Computed values

CaBaSb in P4/nmm
functional: PET-OMat-S (machine-learned potential)
remark: without LO-TO splitting
top optical phonon: 194 cm-1

Sc3As2 in R-3m
functional: hybrid DFT (HSE06)
remark: without LO-TO splitting
top optical phonon: 263 cm-1

MgCs₂C₂O₆ in R3̄m
functional: DFT (r2SCAN)
remark: doubtful: it relaxed to a cell whose proportions differ from the given one's by over 8%; without LO-TO splitting
top optical phonon: 1417 cm-1

Mg4HfSnO8 in F-43m
functional: PET-OMat-S (machine-learned potential)
remark: without LO-TO splitting
top optical phonon: 750 cm-1

stannite SnCdCu₂Te₄, under uniaxial strain of +2.25% in the [100] direction, other dimensions fixed
functional: PET-MAD-S 1.6 (machine-learned potential)
remark: without LO-TO splitting
top optical phonon: 176 cm-1
experiment: unstrained SnCdCu2Te4 (I-42m): highest zone-centre phonon 196 cm⁻¹ (powder, Raman)

alpha-CdSO₄
functional: DFT (PBEsol)
remark: without LO-TO splitting
top optical phonon: 1114 cm-1

CuPtLa₂C in P4/mmm
functional: SevenNet-0 (machine-learned potential)
remark: without LO-TO splitting
top optical phonon: 137 cm-1

ε1-Cu3Ge in Pmmn
functional: DFT (r2SCAN)
remark: without LO-TO splitting
top optical phonon: 241 cm-1

PtFeCaSi₂ in I4̄m2
functional: HSE12
remark: without LO-TO splitting
top optical phonon: 419 cm-1

TiWTa₂ in Fm3̄m, lattice fixed to that of Ta₂WCu
functional: PET-OMat-S (machine-learned potential)
remark: without LO-TO splitting
top optical phonon: 240 cm-1

CdSrBaBr₆ in Imm2
functional: PET-MAD-S 1.6 (machine-learned potential)
remark: without LO-TO splitting
top optical phonon: 150 cm-1

Pd₇V in I4/mmm, -1% uniaxial deformation along [110]
functional: PET-OMAD-S (machine-learned potential)
remark: without LO-TO splitting
top optical phonon: 238 cm-1

NBrCl in P1̄, under biaxial strain of +2.4% in the (100) plane
functional: HSE06+D3
remark: without LO-TO splitting
top optical phonon: 2548 cm-1

ZnHg₃S₂Te₂ in Pmm2, under biaxial strain of +2.4% in the (001) plane, other dimensions fixed
functional: Stillinger-Weber (force field)
remark: without LO-TO splitting
top optical phonon: 389 cm-1

Ga₃In₂AsSb₄ in Imm2
functional: DFT (PBEsol)
remark: without LO-TO splitting
top optical phonon: 223 cm-1

AlGa₃InP₅ in Imm2
functional: DFT (r2SCAN)
remark: without LO-TO splitting
top optical phonon: 453 cm-1

BiF₃ in Cmcm
functional: rVV10
remark: without LO-TO splitting
top optical phonon: 410 cm-1

La₄Si₃GeO₁₄ in Pm
functional: DFT (PBEsol)
remark: without LO-TO splitting
top optical phonon: 981 cm-1

Al₄PAs₂Sb in P4̄m2
functional: DFT (r2SCAN)
remark: without LO-TO splitting
top optical phonon: 418 cm-1

As2S2Se in R-3m, on the lattice of Sb2S2Se
functional: r2SCAN+D3(BJ)
remark: without LO-TO splitting
top optical phonon: 264 cm-1

Ga2Br4ICl in Cm
functional: r2SCAN+D3(BJ)
remark: without LO-TO splitting
top optical phonon: 259 cm-1

CuPtS₂ in Pmna
functional: PET-OMAD-S (machine-learned potential)
remark: without LO-TO splitting
top optical phonon: 426 cm-1

Mg₂GeO₄ in Cmc2₁, external pressure of 5 GPa
functional: DFT (PBEsol)
remark: without LO-TO splitting
top optical phonon: 756 cm-1
experiment: Mg2GeO4 (Fd-3m) at ambient pressure: highest zone-centre phonon 777 cm⁻¹ (powder, Raman)

PtAgNaF₆ in P312
functional: DFT (PBEsol)
remark: without LO-TO splitting
top optical phonon: 556 cm-1